When GeSiO₄ in P321 is calculated with rigid-ion Morse (force field), the average volume per atom is 18.2 Å^3/atom. We ran MACE-MPA-0 (machine-learned potential) on Au₄PbBi in F4̄3m (-1.6% (001) biaxial strain) and found that its strain energy Es is 1.850 meV per atom and its mean biaxial stress (tension positive) is -0.855 GPa. When Pb₃SSeTe in I4mm is calculated with PET-OMat-S (machine-learned potential), the average volume per atom is 31.3 Å^3/atom. We ran GGA-PBE on MoRuSe₂Te₂ in P2/m and found that its formation enthalpy is -0.23 eV/atom. We ran PBE+D3(BJ) on cuprite-structure Ag₂O (pressurized to 2 GPa) (remark: doubtful: the gap is so narrow that the bands may be crossed or inverted) and found that its calculated electronic band gap is 0.04 eV. Experimentally, Ag2O (Pn-3m) at ambient pressure has a band gap of 1.2 eV. We ran GGA-PBE on CdPbSe₂ in P4̄m2 and found that its calculated electronic band gap is 0.74 eV. When Hf₂TiCN₂ in Imm2 (+1.5% (001) biaxial strain) is calculated with DFT-LDA, the D(E) averaged from about 0.2 eV below to about 0.2 eV above EF is 0.328 states/eV per atom. We ran optB86b-vdW on B1 InSe and found that its average volume per atom is 25.4 Å^3/atom. When LuVN₂F₂ in P4̄m2 is calculated with PET-MAD-S 1.6 (machine-learned potential), the average volume per atom is 11.4 Å^3/atom. When B1 RbF is calculated with SevenNet-0 (machine-learned potential), the average volume per atom is 23.5 Å^3/atom. Experiment gives RbF (Fm-3m) a volume of 22.43 Å³/atom (diffraction). When Co3Ni in P2/m is calculated with MACE-MPA-0 (machine-learned potential), the B0 is 210 GPa. When RhCo in R3̄m is calculated with WC, the D(E) averaged from about 0.2 eV below to about 0.2 eV above EF is 1.522 states/eV per atom, the average Fermi velocity is 3.440 10⁵ m/s, the spin polarisation in the vicinity of the Fermi level is -25.52 % and the maximum spin magnetic moment on a single atom is 1.848 μB. When HfSnS₄ in P3̄m1 is calculated with r²SCAN, the harmonic mean of the directional hole effective masses is 0.912 m_e. When Pb₃C₂Ge in P3m1 is calculated with rev-vdW-DF2, the D(E) averaged from about 0.4 eV below to about 0.4 eV above EF is 0.280 states/eV per atom. When orthorhombic Cu₂ZnSiS₄ is calculated with WC (remark: doubtful: it includes the strain energy of another functional's geometry), the formation enthalpy is -0.59 eV/atom. When InGaPAs in P3m1 (ε = -3% along [0001], all other strain components zero) is calculated with HSE06@PBE, the calculated direct band gap is 0.872 eV. We ran LAK on CoAuAg2 in Pmm2 (remark: doubtful) and found that its average Fermi velocity is 3.044 10⁵ m/s. When SnGeO₄ in P3̄m1 is calculated with GW (G₀W₀@PBE), the calculated electronic band gap is 2.74 eV. When omega-Ti is calculated with r²SCAN, the C13 is 54.20 GPa, the C33 is 273.8 GPa, the C44 is 65.00 GPa, the Poisson's ratio (Voigt–Reuss–Hill average) is 0.253, the longitudinal acoustic velocity (polycrystalline average) is 6.792 km/s and the vt (polycrystal) is 3.904 km/s. Measurements on it find a C13 of 60.8 GPa (300 K, measured polycrystal stiffness), a C33 of 228.4 GPa (300 K, measured polycrystal stiffness) and a C44 of 70.5 GPa (300 K, measured polycrystal stiffness). Measurements on Ti (P63/mmc) find a Poisson's ratio of 0.34 (>99% purity), a longitudinal speed of sound of 6130 m/s (293 K) and a transverse speed of sound of 3.1 km/s. We ran GGA-PBE on Sn₂GeSiO₈ in Pm ((001)-plane biaxial strain: +1.5%, cell clamped out of plane) and found that its mean nearest-neighbour (NN) spacing is 1.932 Å, its shortest Si–neighbor distance in the first coordination shell is 1.782 Å and its longest Si–X distance (X = first-shell neighbor) is 1.950 Å. We ran PET-OMAD-S (machine-learned potential) on CuSbS₂ in R3̄m and found that its formation enthalpy is -0.17 eV/atom. As measured, CuSbS2 (Pnma) has a formation enthalpy of -127 kJ/mol (at 298 K, by electromotive force measurements). When GaN (pressurized to 4 GPa) is calculated with PET-MAD-S 1.6 (machine-learned potential), the average volume per atom is 11.1 Å^3/atom. In the lab, GaN (P63mc) at ambient pressure shows a volume of 11.52 Å³/atom (diffraction). We ran PBE+D3(BJ) on Si2CN4 in Aea2 and found that its calculated direct band gap is 4.411 eV. We ran DFT-LDA on a sheet of CoCl2 (+3.6% biaxial strain in its plane) and found that its maximum spin magnetic moment on a single atom is 2.382 μB, its strain energy Es is 14.32 meV per atom and its mean in-plane stress (σxx + σyy)/2 (negative in compression) is 1.847 N/m.